PBE+U predicts that hexagonal sodium tin chromium oxide Na2SnCr3O8 (P63mc) has a maximum spin magnetic moment on a single atom of 2.810 Bohr magnetons. MACE-MPA-0+D3(BJ) (machine-learned potential) predicts that trigonal Ag3TaSb2O9 (P-3m1) has an E_f of -1.4 eV per atom. DFT-PBEsol predicts that monoclinic ordered Ge0.75Sn0.25 (P21/m) (+1.6% biaxial strain in the (001) plane) has an electronic DOS in a window of about ±0.2 eV centered on the Fermi energy of 0.143 states/eV per atom, a strain energy of 4.382 meV per atom and an average in-plane stress (tensile positive) of 1.770 GPa. PBE+U predicts that orthorhombic rubidium yttrium cobalt oxide Rb4YCoO5 (Cmcm) has a mean atomic volume of 20 Å3/atom. DFT-PBE gives cubic lead zirconium oxide PbZrO3 (Pm-3m) (on the lattice of PbTiO3) an average nearest-neighbor distance ⟨dNN⟩ of 2.146 Å and an average nearest-neighbor distance at the 6-coordinate Zr site of 1.982 Å. DFT-PBE gives W7Nb (P-4m2) (-0.8% uniaxial strain along [100]) (remark: doubtful) an electronic DOS in a window of about ±0.2 eV centered on the Fermi energy of 0.444 states/eV per atom. MACE-MPA-0+D3(BJ) (machine-learned potential) predicts that wurtzite GaN has an E_f of -0.6 eV per atom. Measurements on it find a formation enthalpy of -37.7 kcal/mol (N2 equilibrium pressure). DFT-PBEsol gives orthorhombic palladium phosphide Pd3P (Pnma) (+0.8% uniaxial strain along [010]) an electronic DOS in a window of about ±0.4 eV centered on the Fermi energy of 0.385 states/eV per atom, a strain energy of 0.304 meV per atom and a σ (uniaxial, tension positive) of 1.036 GPa. optB88-vdW predicts that tetragonal hafnium tin oxide HfSn3O6 (P4/mmm) has a mean atomic volume of 14 Å3/atom. DFT-PBE gives orthorhombic RuIrAg2Al5 intermetallic (Pmm2) a net magnetization of 0.1 Bohr magnetons per atom. RPBE predicts that a 2D form of Ga2Sb4Te9 has an ionization potential (IP) of 4.4 eV. DFT (LDA) predicts that monoclinic Bi4SSe3I4 (Pm) (remark: doubtful) has a hole effective mass (harmonic mean over directions) of 0.737 m_e. DFT-PBE predicts that tetragonal potassium indium telluride KInTe2 (I4/mcm) has a computed VBM–CBM gap of 1.0 eV. PET-OMat-S (machine-learned potential) predicts that tetragonal potassium magnesium arsenide KMgAs (P4/nmm) has a mean atomic volume of 28 Å3/atom. DFT-r2SCAN predicts that orthorhombic MoPAs (Cmc21) (+2.4% uniaxial strain along [100]) has an electronic DOS in a window of about ±0.2 eV centered on the Fermi energy of 0.182 states/eV per atom, a strain energy of 6.566 meV per atom and a σ (uniaxial, tension positive) of 5.504 GPa. DFT-PBEsol gives layered LiCoO2 (remark: doubtful) a static relative permittivity of 16. HSE03 gives YNiO3 (Pnma) a computed VBM–CBM gap of 0.0 eV. DFT-PBEsol gives rhombohedral Sr2Hg4TlIn intermetallic (R-3m) an E_f of -0.5 eV per atom. DFT-PBE predicts that KWN2F (P4/mmm) (on the lattice of RbWN2F) has a computed VBM–CBM gap of 0.0 eV. DFT-r2SCAN gives tetragonal ordered Ba0.5Sr0.5TiO3 (I4mm) a lattice parameter a of 5.587 Å, a cell length c of 7.984 Å, a calculated density of 5.552 g/cm3 and an average nearest-neighbor distance ⟨dNN⟩ of 2.093 Å. PET-OMat-S (machine-learned potential) predicts that monoclinic chromium niobium carbide CrNbC (P2/m) has an E_f of -0.3 eV per atom. DFT-r2SCAN gives monoclinic Ag5CuSn2 intermetallic (Pm) (+2% uniaxial strain along [010]) a mean atomic volume of 18 Å3/atom. SevenNet-l3i5 (machine-learned potential) gives crednerite CuMnO2 (-0.75% uniaxial strain along [010]) a mean atomic volume of 12 Å3/atom. Experimentally, unstrained CuMnO2 (C2/m) has a volume of 11.38 Å³/atom (diffraction). DFT-PBEsol predicts that MgZn3O4 (P3m1) (-1.2% biaxial strain in the (0001) plane) has a lattice parameter a of 3.212 Å, a cell length c of 20.99 Å, a calculated density of 5.037 g/cm3, an average nearest-neighbor distance ⟨dNN⟩ of 1.965 Å, a shortest O–neighbor distance in the first coordination shell of 1.952 Å and a largest O–ligand distance in the first coordination shell of 1.977 Å. PET-OMAD-S (machine-learned potential) gives Sc3InAlN5 (I4mm) a mean atomic volume of 11 Å3/atom. DFT-PBEsol gives tetragonal TiCo intermetallic (P4/nmm) a mean atomic volume of 13 Å3/atom. DFT-PBEsol predicts that trigonal MnSnNP (P3m1) (+1% uniaxial strain along [1-100], other dimensions held) has a net magnetization of 0.5 Bohr magnetons per atom. EAM (force field) predicts that FeCo2Pt2 (I4/mmm) (remark: doubtful: it relaxed to a cell whose proportions differ from the given one's by over 8%; without LO-TO splitting) has a highest optical phonon frequency at Γ of 297 cm⁻¹. SevenNet-l3i5 (machine-learned potential) predicts that orthorhombic Ge7C3 (Imm2) (remark: doubtful: it relaxed to a cell whose proportions differ from the given one's by over 8%) has an E_f of 0.4 eV per atom. PET-OMAD-S (machine-learned potential) predicts that hexagonal diamond Sn (P63/mmc) has a C44 of 15.15 GPa. BLYP gives MnTi2O4 spinel (+1.5% uniaxial strain along [110], other dimensions held) an electronic DOS in a window of about ±0.4 eV centered on the Fermi energy of 0.566 states/eV per atom, a spin polarization near EF of -41.29 % and a maximum spin magnetic moment on a single atom of 4.074 Bohr magnetons. CHGNet 0.3.0 (machine-learned potential) gives AuCu3-type YSn3 (Pm-3m) (-1.2% uniaxial strain along [111]) a frequency of the lowest Γ-point optical mode (negative values denote imaginary frequencies) of -33.17 cm⁻¹.